Within PET-OMAD-S (machine-learned potential), YAg2In (space group Fm-3m) is found to have a volume per atom of 20.3 Å³ per atom. As measured, it has a volume of 20.66 Å³/atom (diffraction).